Calculated properties

orthorhombic lithium tetrahydridoborate by r2SCAN+D4 -> volume per atom 8 Å³ per atom
Heusler Ni2HfAl (Fm-3m) by r2SCAN-L -> volume per atom 14 Å³ per atom
cerium hexaboride (Pm-3m) by r2SCAN+rVV10 -> volume per atom 10 Å³ per atom [measured: volume 10.16 Å³/atom (338 K, diffraction)]
zinc-blende AlP (F-43m) by revPBE+D3 -> volume per atom 20 Å³ per atom
BaHgS2 (Pmc2_1) by vdW-DF2 -> volume per atom 31 Å³ per atom [measured: volume 27.86 Å³/atom (296 K, diffraction)]
CuSiO3·H2O (R-3) by r2SCAN+rVV10 -> volume per atom 10 Å³ per atom [measured: volume 9.99 Å³/atom (diffraction)]
pyrite-type nickel disulphide (Pa-3) by r2SCAN+D4 -> volume per atom 15 Å³ per atom [measured: volume 15.32 Å³/atom (295 K, diffraction)]
A15 V3Ge (Pm-3n) by B3LYP -> volume per atom 14 Å³ per atom [measured: volume 13.61 Å³/atom (diffraction)]
Pb3Bi(PO4)3 (Cc) by AM05 -> volume per atom 15 Å³ per atom
defect chalcopyrite mercury gallium sulfide by vdW-DF-cx -> volume per atom 22 Å³ per atom [measured: volume 22.21 Å³/atom (diffraction)]
Fe2MnGa (Fm-3m) by LAK -> volume per atom 14 Å³ per atom
cubic Laves phase CaAl2 by r2SCAN-L -> volume per atom 21 Å³ per atom [measured: volume 21.49 Å³/atom (diffraction)]
SCOC (I4/mmm) by r2SCAN+D4 -> volume per atom 17 Å³ per atom [measured: volume 17.63 Å³/atom (diffraction)]
1T-ZrS2 (P-3m1) by vdW-DF-cx -> volume per atom 22 Å³ per atom
rutile iron difluoride by vdW-DF3-opt2 -> volume per atom 12 Å³ per atom [measured: volume 12.17 Å³/atom (diffraction)]
paraelectric antimony sulphoiodide (Pnma) by r2SCAN+D3 -> volume per atom 30 Å³ per atom [measured: volume 29.73 Å³/atom (diffraction)]